Task: estimate the B3LYP result for BeI2 [I41/acd] (remark: it relaxed far from the starting structure).
Answer: a 13.671 Å and lattice parameter c 21.520 Å
When it is measured, a = 12.19, c = 21.325 Å (diffraction).

Q: What does LAK give for 1T-zirconium diselenide?
A: The heat of formation is -1.51 eV per atom.

Task: estimate the r²SCAN result for Ca3Al2Si3O12 [Ia-3d].
Answer: static dielectric constant ε_0 8.6
In the lab, it shows a static permittivity of 7.6 (grossularite garnet).

Task: estimate the rVV10 result for pyrite-type SiAs2 [Pa-3].
Answer: a 6.187 Å
Measurements on it find a = 6.023 Å (diffraction).